- Sr1 Te4 Y2 (C2/m): HSE06 hybrid DFT calculated minimum vertical gap between the valence and conduction bands 1.87 eV, bandgap calculated with spin–orbit coupling (SOC) 1.35 eV
- silver gallium sulfide (P21/c): HSE06 hybrid DFT calculated minimum vertical gap between the valence and conduction bands 2.11 eV [experiment: AgGaS2 (chalcopyrite, I-42d): band gap 2.7 eV (298 K)]
- As1 Cu1 F7 Sr1 (P21/m): r2SCAN meta-GGA calculated minimum vertical gap between the valence and conduction bands 2.36 eV
- Fe2 Ge1 O5 (Pmc21): HSE06 hybrid DFT calculated minimum vertical gap between the valence and conduction bands 3.65 eV, mass per unit volume 3.84 g/cm³
- Mg2 O4 Ta1 (P1), NSP calculation: r2SCAN meta-GGA calculated minimum vertical gap between the valence and conduction bands 1.12 eV
- La2Co2S5 (Cmc21): r2SCAN+rVV10 calculated minimum vertical gap between the valence and conduction bands 0.92 eV
- In1 N5 Ti1 Zr2 (Pmn21): r2SCAN meta-GGA calculated minimum vertical gap between the valence and conduction bands 1.96 eV
- Cu3In2Ga3P2S6 (I-43m): HSE06 hybrid DFT calculated minimum vertical gap between the valence and conduction bands 1.88 eV
- ZnGe2(NH3)2(CH3)2SeS3 (P1): HSE06 hybrid DFT calculated minimum vertical gap between the valence and conduction bands 3.15 eV, mass per unit volume 2.34 g/cm³, energy relative to the most stable decomposition products 22 meV per atom
- Ca1 O6 Pd2 Se1 (P-1): r2SCAN meta-GGA calculated minimum vertical gap between the valence and conduction bands 0.79 eV
- SrCoO2 (Pca21): HSE06 hybrid DFT calculated minimum vertical gap between the valence and conduction bands 2.87 eV
- Ce1 O4 Th1 (R-3m): HSE06 hybrid DFT calculated minimum vertical gap between the valence and conduction bands 3.61 eV
- Ca2CrSiO7·3H2O (R3): HSE06 hybrid DFT calculated minimum vertical gap between the valence and conduction bands 3.48 eV
- Cu2 Ge1 O6 Zr1 (C2/m): r2SCAN meta-GGA calculated minimum vertical gap between the valence and conduction bands 1.70 eV
- Ba2 Sn1 (Fm-3m): HSE06 hybrid DFT calculated minimum vertical gap between the valence and conduction bands 0.53 eV
- B2 Ge1 Se5 (Cmc21): r2SCAN+rVV10 calculated minimum vertical gap between the valence and conduction bands 1.61 eV
- Ca2 Cu3 Nd2 O8 (I4/mmm): r2SCANh (remark: 4f levels left out) calculated minimum vertical gap between the valence and conduction bands 2.13 eV
- Mn1 O1 S3 Sr2 (P1): r2SCAN meta-GGA calculated minimum vertical gap between the valence and conduction bands 1.98 eV
- Li24 O29 Zr6 (P1): HSE06 hybrid DFT calculated minimum vertical gap between the valence and conduction bands 4.59 eV
- Ag2 S4 Si1 Zn1 (Pc): HSE06 hybrid DFT calculated minimum vertical gap between the valence and conduction bands 3.10 eV [experiment: band gap 3.28 eV (monoclinic, direct)]
- Ca3 O12 Se3 (P1): r2SCAN meta-GGA calculated minimum vertical gap between the valence and conduction bands 0.87 eV
- Mg2 O5 Sc2 (P63/mmc): r2SCAN meta-GGA calculated minimum vertical gap between the valence and conduction bands 3.46 eV
- Mg2V3S5 (P-6m2): HSE06 hybrid DFT calculated minimum vertical gap between the valence and conduction bands 2.89 eV
- As2 Ca2 Cd1 I2 Mg1 (P3m1): HSE06 hybrid DFT calculated minimum vertical gap between the valence and conduction bands 2.02 eV, mass per unit volume 4.07 g/cm³, energy relative to the most stable decomposition products 2 meV per atom
- Gd1 O4 Zn3 (P-1): r2SCAN meta-GGA calculated minimum vertical gap between the valence and conduction bands 2.17 eV
- Mo1 O7 Zn4 (R3): r2SCAN meta-GGA calculated minimum vertical gap between the valence and conduction bands 2.65 eV
- Ag1 F8 Sb1 (P-1): optB86b-vdW calculated minimum vertical gap between the valence and conduction bands 0.84 eV
- Mg1 O12 V5 (P1): HSE06 hybrid DFT calculated minimum vertical gap between the valence and conduction bands 2.10 eV, mass per unit volume 3.23 g/cm³, energy relative to the most stable decomposition products 34 meV per atom
- Mg2InRuO6 (R3): HSE06 hybrid DFT calculated minimum vertical gap between the valence and conduction bands 2.73 eV
- Tl2NiGeO5 (P21): r2SCAN+U calculated minimum vertical gap between the valence and conduction bands 0.55 eV
- spinel magnesium scandium selenide: HSE06 hybrid DFT calculated minimum vertical gap between the valence and conduction bands 2.02 eV, bandgap calculated with spin–orbit coupling (SOC) 1.86 eV [experiment: band gap 2.3 eV (powder, optical absorption), optical gap 2.3 eV (a weak edge, below a stronger one near 2.8 eV, at 295 K, from a Tauc plot of absorption, on a powder)]
- NiFe2O4 (Ima2): HSE06 hybrid DFT calculated minimum vertical gap between the valence and conduction bands 2.82 eV, mass per unit volume 5.32 g/cm³ [experiment: NiFe2O4 (spinel, Fd-3m): density 5.38 g/cm³ (298 K)]